SbS3F5 [C2] was studied in r2SCAN+D4, where its volume equals 19.4 Å³/atom.
Within PBE0, cubic perovskite BaNbO3 [Pm-3m] is found to have a volume of 13.6 Å³/atom. Experimentally, it has a volume of 13.18 Å³/atom (diffraction).
Within r2SCAN, CaZnN [P4/nmm] is found to have a volume of 15.6 Å³/atom.
Within r2SCAN, YRu2P2 [I4/mmm] is found to have a volume of 15.6 Å³/atom.
Within r2SCAN+rVV10, LiZrNSe [Pmmn] is found to have a volume of 17.2 Å³/atom.
Within r2SCAN+rVV10, orthorhombic carnegieite NaAlSiO4 is found to have a volume of 12.9 Å³/atom. Experimentally, it has a volume of 13.26 Å³/atom (diffraction).
NaTlO [Cm] was studied in r2SCAN+rVV10, where its volume equals 18.9 Å³/atom.
Within r2SCAN, Th4Si3As [Pm-3m] is found to have a volume of 27.7 Å³/atom.
Within r2SCAN, YNb4TcRu4 [P4/m] is found to have a volume of 16.5 Å³/atom.
HfNb2BiH [Ama2] was studied in r2SCAN, where its volume equals 16.6 Å³/atom.
ordered Ta0.5Nb0.5Se2S [Pm] was studied in r2SCAN+rVV10, where its volume equals 20.3 Å³/atom.
Within r2SCAN, Cs2MoO2F4 [Cm] is found to have a volume of 19.0 Å³/atom.